DFT results

Crystal, Symmetry, System, Functional, Remark, Result, experiment
Hf4C3N, Pm-3m, -, GGA-PBE, doubtful: it includes the strain energy of another functional's geometry, energy of mixing from HfC and HfN in the Fm-3m structure -59.09 meV/atom, -
InAlNSb, P3m1, -, PET-OMAD-S (machine-learned potential), -, lowest optical phonon at the zone centre (negative if imaginary) 54.49 cm⁻¹, -
LiNbO3-type magnesium metasilicate, -, -, PBE0, -, computed widest gap near the Fermi level 8.276 eV; computed gap between filled and empty levels 8.276 eV, "MgSiO3 (enstatite, Pbca): band gap = 8.8 eV (300 K, normal-incidence specular reflectance)"
ordered SnS0.5Se0.5, "Pmn21, no. 31", "(1 0 0)-oriented surface, 4.1 Å film", r²SCAN, -, electron affinity 3.93 eV, -
La3Al11, "C2/m, no. 12", "neutral vacant Al site (Va_Al) (12-fold site), 28-atom cell, La-rich", SevenNet-l3i5 (machine-learned potential), -, formation energy 0.29 eV, -
Ga4N3Cl3, "Cm, no. 8", -, GLLB-SC, doubtful, hole mass (harmonic mean over directions) 6.582 m_e, -
Si3C, "P-4m2, no. 115", "Si-site P (P_Si) (next to 2 C), 8.33% P", GGA-PBE, -, density of states within about 0.4 eV of the Fermi level 0.152 states/eV per atom, -
InGaAlAs3, "Imm2, no. 44", "(1 0 0)-oriented surface, 8.2 Å film", r²SCAN, doubtful: it includes the strain energy of another functional's geometry, surface energy 0.69 J/m², -
Ti2N2S, "Cmc21, no. 36", -, GGA-PBE, -, static dielectric constant 14.9, -
Sr2ScRuO6, R-3, -, GGA-PBE, -, magnetic moment 0.30 μB per atom, -
TiO2, P3221, "(10-11) surface, 3.9 Å film", GGA-PBEsol, -, computed band gap 2.71 eV, bulk TiO2 (tetragonal): band gap = 3.05 eV
SiGe, R-3m, "(0001) surface, 12.9 Å film, hydrogen-capped", PBE0@PBE, -, ionization energy 5.27 eV, -
Ga2AlP3, "P3m1, no. 156", "Ga-site Si (Si_Ga) (site 2 of 2), 12.5% Si", GGA-PBEsol, doubtful, net spin moment of the cell 0.219 μB; largest spin moment on one atom 0.016 μB, -
Tl3SiF7, "P4/mbm, no. 127", -, PET-MAD-S 1.6 (machine-learned potential), -, formation energy -2.71 eV per atom, -
ceria (CeO2), -, "(1 1 1)-oriented surface, 9.5 Å film", HSEsol, -, computed smallest direct gap 3.498 eV, "bulk CeO2 (cubic fluorite, Fm-3m): smallest direct gap = 3.27 eV (powder, UV-vis absorption)"
Mo3CoB3, "Cmcm, no. 63", -, GGA-PBE, -, density of states within about 0.4 eV of the Fermi level 0.470 states/eV per atom, -
ilmenite-type lithium niobate, -, -, GGA-PBE, -, mean electronic relative permittivity 4.388; long-wavelength refractive index (mean over directions) 2.095; birefringence (extraordinary less ordinary index) -0.424, "LiNbO3 (R3c): electronic permittivity = 4.5 (single crystal, at 1060 nm, square of refractive index at 1.06 um), refractive index = 2.3 (at 515 nm), size of the birefringence = 0.09 (single crystal, at 589 nm)"
Cs4LiFeBr8, "P4/mmm, no. 123", "neutral vacant Cs site (Va_Cs), 28-atom cell", PBE0, -, computed gap between filled and empty levels 1.133 eV; largest spin moment on one atom 3.062 μB, -
dhcp aluminum, "P63/mmc, no. 194", "substitutional Ge impurity (Ge_Al) (site 1 of 2), under +2% of biaxial strain in the (0001) plane, 1 in 36", PET-OMAD-S (machine-learned potential), -, substitution energy 0.30 eV, -
Hf5CN4, "I4/m, no. 87", "(1 1 0)-oriented surface, 15.3 Å film", r²SCAN, -, density of states within about 0.2 eV of the Fermi level 0.309 states/eV per atom, -
ScSb3Te6, -, freestanding sheet, PET-OMAD-S (machine-learned potential), doubtful: the cell and its end members may not have kept one structure, energy of mixing from Sc2Te3 and Sb2Te3 as such sheets -2.410 meV/atom, -
Ge3Si, C2/m, -, r²SCAN, -, lattice constant a 13.15 Å; lattice constant b 3.969 Å; lattice constant c 6.869 Å; density 4.629 g/cm³; mean distance to the nearest neighbour 2.404 Å; β of the conventional cell 100.0 °, -
B20 NiSi, P213, "(001) surface, 4.5 Å film", GGA-PBEsol, -, density of states within about 0.2 eV of the Fermi level 0.324 states/eV per atom, -
ZrSc5VTe2, "Amm2, no. 38", -, PET-MAD-S 1.6 (machine-learned potential), -, shear modulus (Hill average) 35.78 GPa; Young's modulus (Hill average) 90.41 GPa; highest zone-centre vibration of the computed cell 285.3 cm⁻¹; energy of mixing from Zr6VTe2 and Sc6VTe2 in the P-62m structure -18.32 meV/atom; Poisson's ratio (Hill average) 0.263; longitudinal speed of sound in a polycrystal 4.674 km/s, -
boron nitride (BN), "Fmm2, no. 42", "neutral vacant B site (Va_B), 24-atom cell, B-rich", LDA, doubtful: it includes the strain energy of another functional's geometry, formation energy 10.47 eV, -
SrBiS2F, "P4/nmm, no. 129", -, r²SCAN+D3(BJ), -, lattice constant a 4.028 Å; lattice constant c 13.91 Å; density 5.585 g/cm³; mean distance to the nearest neighbour 2.555 Å; mean spacing of the layers 13.91 Å, "a = 4.079, c = 13.814 Å (tetragonal LaOBiS2-type, powder, 300 K, synchrotron X-ray PDF refinement)"
tetragonal SiS2, I-42d, "(110) surface, 9.5 Å film", LDA, -, ionization energy 6.78 eV, -
manganese ditelluride (MnTe2), "Pa-3, no. 205", -, GGA-PBEsol, -, magnetic moment 0.36 μB per atom, -
C11b tungsten disilicide, -, -, GGA-PBEsol, -, lattice constant a 3.202 Å; lattice constant c 7.816 Å; density 9.944 g/cm³; mean distance to the nearest neighbour 2.594 Å; shortest distance between two atoms 2.587 Å, "a = 3.2, c = 7.81 Å (C11b), density = 9.86 g/cm³"
Nb6AlSiC4, P-6m2, -, r²SCAN, -, density of states within about 0.4 eV of the Fermi level 0.368 states/eV per atom, -
SnSi2CGe2, Cm, "Bi substituting for Sn (next to 2 C), 25% Bi", r²SCAN, -, density of states within about 0.4 eV of the Fermi level 0.181 states/eV per atom, -
rock-salt silver chloride, -, -, PBE+D3, doubtful: it includes the strain energy of another functional's geometry, formation energy -0.51 eV per atom, formation enthalpy = -127 kJ/mol (298.15 K)